DFT results

Al2Ga3P2Sb3 (space group I-4m2, #119), +4.5% shear strain between [110] and [001] by SevenNet-0 (machine-learned potential) → E_strained − E_unstrained 3.474 meV/atom, τ_shear 0.987 GPa
kyanite (Al2SiO5), -0.8% uniaxial strain along [100] by DFT (r2SCAN) → unit-cell parameter a 5.524 angstrom, cell length b 7.126 angstrom, lattice constant c 7.867 angstrom, theoretical density 3.690 g/cc, average nearest-neighbor distance ⟨dNN⟩ 1.717 angstrom, minimum first-shell coordination distance d_min of O 1.621 angstrom; vs experiment: Al2SiO5 (P-1): a = 7.126, b = 7.852, c = 5.572 Å (single crystal, single-crystal X-ray diffraction, on the paper's own axes); unstrained Al2SiO5 (kyanite, P-1): density 3.68 g/cm³ (single crystal)